When the AlAs (110) surface (d_slab = 18.1 Å) is calculated with r2SCAN, the computed band gap Eg is 1.3 eV. As measured, bulk AlAs (F-43m) has a band gap of 2.16 eV.

When the BaZnPF (100) surface (P4/nmm, tetragonal) (d_slab = 6.3 Å) is calculated with HSE06@PBE, the computed band gap Eg is 1.5 eV.

When the GeS2 (10-11) surface (P3221, trigonal) (d_slab = 8.0 Å) is calculated with PBE, the computed band gap Eg is 0.6 eV. When bulk GeS2 (amorphous) is measured, the optical gap is 3.15 eV.

We ran PW91 on ZrBrCl (P4/nmm, tetragonal) and found that its computed band gap Eg is 0.0 eV.

We ran HSE06@PBE on Ba2HfPbO6 (P4/mmm, tetragonal) and found that its computed band gap Eg is 1.6 eV.

When the (11-20) surface of MgZnO2 (P3m1) (4.9 Å film) is calculated with PBE+D3, the computed band gap Eg is 2.2 eV. In the lab, MgZnO2 (alloy, P63mc) shows a band gap of 4.5 eV (film).

We ran optB88-vdW on a two-dimensional crystal of ZrTiSe2Te2 (Pm, monoclinic) (layer number N = 1) and found that its computed band gap Eg is 0.0 eV.

We ran r2SCAN on the hexagonal CdTe (10-10) surface (d_slab = 15.9 Å) and found that its computed band gap Eg is 1.6 eV. Experimentally, CdTe (P63mc) has a band gap of 1.47 eV (film, UV-Vis absorption).

When a (0001)-oriented surface of low quartz (SiO2) (d_slab = 7.4 Å) is calculated with HSE06@PBE, the computed band gap Eg is 5.4 eV. As measured, bulk SiO2 (quartz, P3121) has a band gap of 9.3 eV (single crystal, 298 K, indirect).

We ran PBE on defect stannite ZnIn2Se4 and found that its computed band gap Eg is 0.9 eV. When ZnIn2Se4 (I-42m) is measured, the band gap is 1.82 eV (film, 293 K, optical absorption).

We ran GW (G₀W₀@PBE) on ScAlBr2Cl4 (P-1, triclinic) and found that its computed band gap Eg is 4.4 eV.

When the Ti3O5 (001) surface (Cmcm, orthorhombic) (d_slab = 4.9 Å) is calculated with PBE, the computed band gap Eg is 0.8 eV. In experiments on bulk Ti3O5 (C2/m), the band gap is 0.14 eV.